Calculations on V4FePt5 (space group P4/mmm) with r²SCAN yield a Fe spin moment magnitude (with SOC) of 3.26 Bohr magnetons.
Calculations on Mn₂(SO₄)₃ (space group P2₁/c) with r²SCAN+U yield an E_f of -1.67 eV per atom. Measurements on Mn2(SO4)3 (phase not stated) find a formation enthalpy of -666.9 kcal/mol (298 K).
With HSE06, we obtain for RuSiP₃O₁₁ (space group R3̄c) a size of the largest magnetic moment inside any ruthenium atomic sphere of 0.67 Bohr magnetons. In the lab, it shows an ordered moment of 0.35 μB (trigonal honeycomb framework, for Ru, 0.08 K, neutron powder diffraction).
With r²SCAN, we obtain for Ca2GeSi (space group Amm2) a volume per atom of 24.1 Å3/atom.
Calculations on GeO (space group Imm2) with r²SCAN+rVV10 yield a hole density-of-states effective mass of 3.0 m_0, a N_V (300 K) of 1.3e+20 cm⁻³ and an energy separation ΔE to the next valence band of 1.24 eV.
Calculations on Y₃Co₈Ni (space group R3̄m) with r²SCAN yield a partial DOS of Y 4d states at E_F per eV and Y atom of 0.44, a partial DOS of Co 3d states at E_F per eV and Co atom of 0.83 and a partial DOS of Ni 3d states at E_F per eV and Ni atom of 0.61.
With r²SCAN, we obtain for MgNiAl₃ (space group Pnma) a real part of the dielectric constant at a wavelength of 633 nm of -11 and an imaginary permittivity ε″ at 633 nm of 29.
Calculations on RbHgV2Br8 (space group C2/m) with r²SCAN+U+rVV10 yield a volume per atom of 33.6 Å3/atom.
Calculations on Pr₂Co₂I (space group P6₃/mmc) with r²SCAN+rVV10 yield an absolute local spin moment on Co with SOC included and 4f moments omitted of 1.70 Bohr magnetons and a net spin magnetic moment with spin-orbit coupling, excluding 4f moments of 2.56 μB per formula unit.
With r²SCAN, we obtain for LaNi₂Al (space group R3̄m) a V_zz at the La nucleus of -10.6 ×10²¹ V/m², an EFG asymmetry (La) of 0.00, a La quadrupolar coupling constant C_Q (absolute value) of 52.9 MHz, a highest-frequency La NQR line of 11.3 MHz, a V_zz at the Ni nucleus of 5.82 ×10²¹ V/m² and an EFG asymmetry (Ni) of 0.00.
Calculations on Rb₃Np₃ZrS₈ (space group R3̄m) with r²SCAN+rVV10 yield an E_f of -1.91 eV per atom.
Calculations on Y₂NiP₂ (space group P6₃/mmc) with r²SCAN yield a partial DOS of Y 4d states at E_F per eV and Y atom of 0.43, a partial DOS of Ni 3d states at E_F per eV and Ni atom of 0.35 and a partial DOS of P 3p states at E_F per eV and P atom of 0.091.
Calculations on CaCdGe (space group P6̄2m) with r²SCAN yield a mean Ca Bader volume of 14.5 Å³, a mean Cd Bader volume of 23.8 Å³ and a mean Ge Bader volume of 30.6 Å³.
With r²SCAN, we obtain for Cr₃Fe₄ (space group I4/mmm) a volume per atom of 12.2 Å3/atom.
Calculations on YPt2AlSi (space group P4/nmm) with r²SCAN yield a reflectivity (450 nm) of 35 %, a reflectivity (550 nm) of 51 %, a reflectivity (633 nm) of 57 % and a reflectivity (650 nm) of 59 %.
With r²SCAN, we obtain for Hf₄SnC₂Sb (space group P6̄m2) a reflectivity (450 nm) of 48 %, a reflectivity (550 nm) of 45 %, a reflectivity (633 nm) of 52 % and a reflectivity (650 nm) of 53 %.
Calculations on Sc₃RhGa₃ (space group C2/m) with r²SCAN yield a resistivity × MFP, worst axis of 49.8 ×10⁻¹⁶ Ω m².
Calculations on Rb₄CuPu₃O₁₂ (space group P1) with r²SCAN+U yield a mean Rb Bader volume of 23.0 Å³, a mean Cu Bader volume of 16.2 Å³, a mean Pu Bader volume of 13.8 Å³ and a mean O Bader volume of 14.9 Å³.
Calculations on Nb₂Ni₂Ir (space group P4/mbm) with r²SCAN yield a reflectivity (450 nm) of 58 %, a reflectivity (550 nm) of 54 %, a reflectivity (633 nm) of 54 % and a reflectivity (650 nm) of 54 %.
Calculations on LiBaPO₄ (space group P6₃) with r²SCAN yield a nearest-neighbour P–O distance of 1.54 angstrom, a nearest-neighbour Li–O distance of 1.89 angstrom and a nearest-neighbour Ba–O distance of 2.77 angstrom.
With r²SCAN+U, we obtain for Ba₂CoTeO₆ (space group Fm3̄m) a Co quadrupolar coupling constant C_Q (absolute value) of 80.5 MHz, a highest-frequency Co NQR line of 17.2 MHz, a V_zz at the Te nucleus of -0.24 ×10²¹ V/m², an EFG asymmetry (Te) of 0.72, a V_zz at the O nucleus of 12.8 ×10²¹ V/m² and an EFG asymmetry (O) of 0.04.
Calculations on Sr₆Pd₂PtN (space group P2₁/c) with r²SCAN yield a ħω_p of 1.95 eV, a r.m.s. Fermi speed of 2.63 ×10⁵ m/s, an interconnect figure of merit ρλ of 37.1 ×10⁻¹⁶ Ω m², a smallest principal plasma frequency of 1.82 eV, a largest principal plasma frequency of 2.10 eV and a ρ_0λ along the best axis of 31.6 ×10⁻¹⁶ Ω m².
With r²SCAN+rVV10, we obtain for Ba6Te3SeBr2 (space group C2/m) an electronic density of states N(E_F) with SO coupling of 0.35 per eV per atom.
With r²SCAN, we obtain for SrNbO₃ (space group R3̄c) a volume per atom of 13.1 Å3/atom. Experiment gives SrNbO3 (Pnma) a volume of 13.07 Å³/atom (diffraction).